First-principles data

HSE06 predicts that trigonal germanium(II) selenide [No. 156] has a computed energy gap of 0.46 eV. In the lab, GeSe (Pnma) shows a band gap of 1.0 eV (single crystal, optical absorption).